First-principles data

compound; space group; system; expt.; method; result
cubic Ga2Co6Gd3; Im-3m, No. 229; -; -; PBE+U; net magnetization 1.53 μB per atom
monoclinic C2ZnN2S2; C2/m, No. 12; at 0.5 GPa; -; r2SCAN+rVV10; cell volume per atom 16.0 Å^3/atom
Ba2ZrPdO6; Fm-3m; -; -; TASK; theoretical band gap 1.53 eV
trigonal Al5CuIrTi; P3m1, No. 156; -; -; r2SCAN meta-GGA; "lattice parameter a 4.200 angstrom; lattice parameter c 8.032 angstrom; crystal density 5.936 g/cm3; average distance from each atom to its closest neighbor 2.532 angstrom; smallest first-neighbour distance of iridium 2.474 angstrom; longest center-to-vertex distance in the Ir coordination polyhedron 2.864 angstrom"
rhombohedral Pb2Se3; R-3c, No. 167; -; -; r2SCAN+rVV10; cell volume per atom 30.4 Å^3/atom
rhombohedral tin ditelluride; R-3m, No. 166; -; -; DFT-LDA; "DOS within ~0.2 eV of EF 0.697 states/eV per atom; average Fermi velocity 5.862 10⁵ m/s"
TiTaCo2Al4; Pmm2; +1.5% biaxial strain in the (010) plane; -; vdW-DF-C09; DOS within ~0.2 eV of EF 0.463 states/eV per atom
hexagonal Mn3Sn; P63/mmc; -; ordered moment 3 μB (hexagonal, AB-stacked breathing kagome, for Mn, neutron diffraction); HSE06 hybrid DFT; "DOS within ~0.2 eV of EF 0.514 states/eV per atom; spin polarization near EF -57.17 %; highest spin moment of any atom 4.163 μ_B"